Ta5Nb3 [P4/mmm] ((001) plane strained biaxially by -0.75%) was studied in SOGGA (remark: doubtful), where its ΔE vs. the undeformed cell equals 1.870 meV per atom. Within r2SCAN+rVV10, NbZrPt2S8 [C2/m] is found to have an enthalpy of formation of -1.0 eV/atom. C5H8Se3 [C2/c] was studied in DD-r2SCANH, where its theoretical bandgap equals 4.0 eV. Within HSE06, CsRbLa2O4 [P-6m2] (-2% strain applied along the [1-100] axis) is found to have a V/N of 20 A^3/atom. Pb6Si3C [R3m] was studied in PBEsol, where its D(E) averaged from about 0.2 eV below to about 0.2 eV above E_F equals 0.259 states/eV per atom. Within SevenNet-0 (machine-learned potential), Sn2SeO5 [P-421c] is found to have a V/N of 19 A^3/atom. Within HSE06, TaW6Mo [P4/mmm] is found to have an enthalpy of formation of -0.1 eV/atom. Within PBEsol+DMFT, Co2Nb3Ge4 [C2/m] (at the lattice parameters of Co2Hf3Ge4) is found to have a largest screened d-shell local moment in the paramagnetic phase of 0.322 Bohr magnetons, a max. instantaneous d moment of 1.782 Bohr magnetons and a quasi-particle mass in units of the bare band mass of 1.418. In3Se [I4/mmm] was studied in PBEsol, where its enthalpy of formation equals -0.1 eV/atom. TlSe-type InGaSe2 was studied in r2SCAN, where its a-axis lattice constant equals 8.121 angstrom, its length of lattice vector c equals 6.329 angstrom, its D_calc equals 5.450 g cm⁻³, its average nearest-neighbor distance ⟨d_NN⟩ equals 2.616 angstrom, its minimum first-shell distance around In equals 3.164 angstrom and its maximum first-shell bond length around indium equals 3.434 angstrom. When it is measured, a = 8.051, c = 6.317 Å (X-ray diffraction). Cs3RbSn4Bi4 [Cm] (-3% strain applied along the [001] axis) was studied in PET-OMat-S (machine-learned potential), where its V/N equals 44 A^3/atom. Ag2MgGeSe2Te2 [P1] was studied in PET-MAD-S 1.6 (machine-learned potential), where its lowest zone-center optical phonon frequency (negative if imaginary) equals 17.09 1/cm.